Simulation summary

chalcopyrite copper indium ditelluride, -3% strain applied along the [100] axis by HISS → atomic volume 30 Å³ per atom; vs lab value: unstrained CuInTe2 (I-42d): volume = 29.33 Å³/atom (diffraction)
Ga4NP2As [R3m] by r²SCAN → atomic volume 19 Å³ per atom